rhombohedral NbKO3 (R3m, No. 160)
functional: mBJ
calculated width of the largest electronic gap close to EF: 3.079 eV
calculated E_gap (HOMO-LUMO): 3.079 eV

ordered Cd0.5Zn0.5Se (P3m1, No. 156), tellurium replacing selenium (next to 3 Cd and 1 Zn), 1 of 16 replaced
functional: PBE0@PBE
calculated width of the largest electronic gap close to EF: 2.037 eV
calculated E_gap (HOMO-LUMO): 2.037 eV
experiment: undoped Cd0.5Zn0.5Se (alloy, F-43m): band gap = 2.1 eV (experimental value quoted from Adachi's 2009 compilation)